Calculated properties

We ran mBEEF on Pt$_3$Au$_2$ (#164) (+3% equibiaxial strain in (11-20)) and found that its atomic volume is 16.1 Å3/atom.
When Pb$_2$Ge$_2$SeTe$_3$ (#166) is calculated with r2SCAN+rVV10, the atomic volume is 28.8 Å3/atom.
When TaNi$_2$ (#191) is calculated with r2SCAN, the atomic volume is 12.8 Å3/atom. Measurements on TaNi2 (I4/mmm) find a volume of 13.11 Å³/atom (diffraction).
When Co$_2$NiGe$_2$ (#160) (at 12 gigapascals) is calculated with AM05, the atomic volume is 11.0 Å3/atom.
We ran N12 on Sc$_2$GaAl$_3$N$_6$ (#156) and found that its atomic volume is 9.2 Å3/atom.
When Ca4P2O (I4/mmm) is calculated with PET-OMAD-S (machine-learned potential), the atomic volume is 21.1 Å3/atom.
When La$_2$CuAuZn$_4$SnGe (#38) is calculated with BEEF-vdW, the atomic volume is 21.3 Å3/atom.
When HfTi2GeO8 (Immm) is calculated with r2SCAN, the atomic volume is 10.7 Å3/atom.
We ran PBEsol on TaTiMoRh (#99) and found that its atomic volume is 15.4 Å3/atom.
We ran vdW-DF3-opt2 on Hf$_4$RuAlC$_2$ (#187) and found that its atomic volume is 15.6 Å3/atom.
We ran LDA on ordered W$_{0.5}$Mo$_{0.5}$Ru (#47) and found that its atomic volume is 14.1 Å3/atom.
We ran PBEsol on chalcopyrite CuGaSe2 (I-42d) (at 4 GPa) and found that its atomic volume is 20.4 Å3/atom. When CuGaSe2 (I-42d) at ambient pressure is measured, the volume is 21.76 Å³/atom (293 K, diffraction).
When HfAuZn$_2$ (#216) is calculated with TM, the atomic volume is 16.3 Å3/atom.
When LuCr$_2$Si$_2$ (#139) is calculated with HSE06, the atomic volume is 16.9 Å3/atom.
When SrMgNH (#160) is calculated with TPSS, the atomic volume is 15.3 Å3/atom.
We ran PBEsol on CaMnSi2O6 (R-3) and found that its atomic volume is 12.4 Å3/atom. When CaMnSi2O6 (C2/c) is measured, the volume is 11.65 Å³/atom (diffraction).
When Li$_3$Ti$_3$Ir$_3$Sn$_2$Si (#44) is calculated with r2SCAN, the atomic volume is 14.7 Å3/atom.
We ran PET-OMAD-S (machine-learned potential) on vacancy-ordered double perovskite Rb$_2$WCl$_6$ and found that its atomic volume is 26.5 Å3/atom. Measurements on it find a volume of 27.42 Å³/atom (293 K, diffraction).
When LiTe$_2$S (#8) is calculated with r2SCAN, the atomic volume is 26.6 Å3/atom.
We ran vdW-DF3-opt2 on orthorhombic perovskite potassium niobium oxide and found that its atomic volume is 13.0 Å3/atom. In the lab, it shows a volume of 12.94 Å³/atom (diffraction).
We ran PBEsol on Hf2TaMoC4 (I4/mmm) and found that its atomic volume is 11.3 Å3/atom.
When half-Heusler MgCuSn is calculated with PET-OMAD-S (machine-learned potential), the atomic volume is 19.4 Å3/atom. In the lab, it shows a volume of 20.09 Å³/atom (diffraction).
When Rb2ZnO2 (Ibam) is calculated with SevenNet-0 (machine-learned potential), the atomic volume is 19.8 Å3/atom. Experiment gives Rb2ZnO2 (P21/c) a volume of 21.15 Å³/atom (diffraction).
We ran PET-OMat-S (machine-learned potential) on PdNi$_2$Al (#123) and found that its atomic volume is 12.5 Å3/atom.
We ran PBEsol on RbS3Br (R3m) and found that its atomic volume is 31.4 Å3/atom.
We ran LDA on ZrHfS$_3$Te (#156) (+1% equibiaxial strain in (0001)) and found that its atomic volume is 23.4 Å3/atom.
We ran PBEsol on ordered Hg$_{0.25}$Mg$_{0.75}$Te (#38) (under uniaxial strain of -1% in the [001] direction) and found that its atomic volume is 33.6 Å3/atom.
We ran PET-OMat-S (machine-learned potential) on Cd5Hg2S6Se (Imm2) (-2% uniaxial strain along [100]) and found that its atomic volume is 26.7 Å3/atom.
We ran optB88-vdW on CaLiZrIn (F-43m) and found that its atomic volume is 24.1 Å3/atom.
We ran PBEsol on Cs$_3$RbAuBr$_3$ (#38) and found that its atomic volume is 44.8 Å3/atom.
We ran rVV10 on ScSb$_3$Se$_2$Te$_4$ (#6) and found that its atomic volume is 31.6 Å3/atom.
We ran r2SCAN on CaLa$_2$Pt$_3$ (#123) and found that its atomic volume is 23.4 Å3/atom.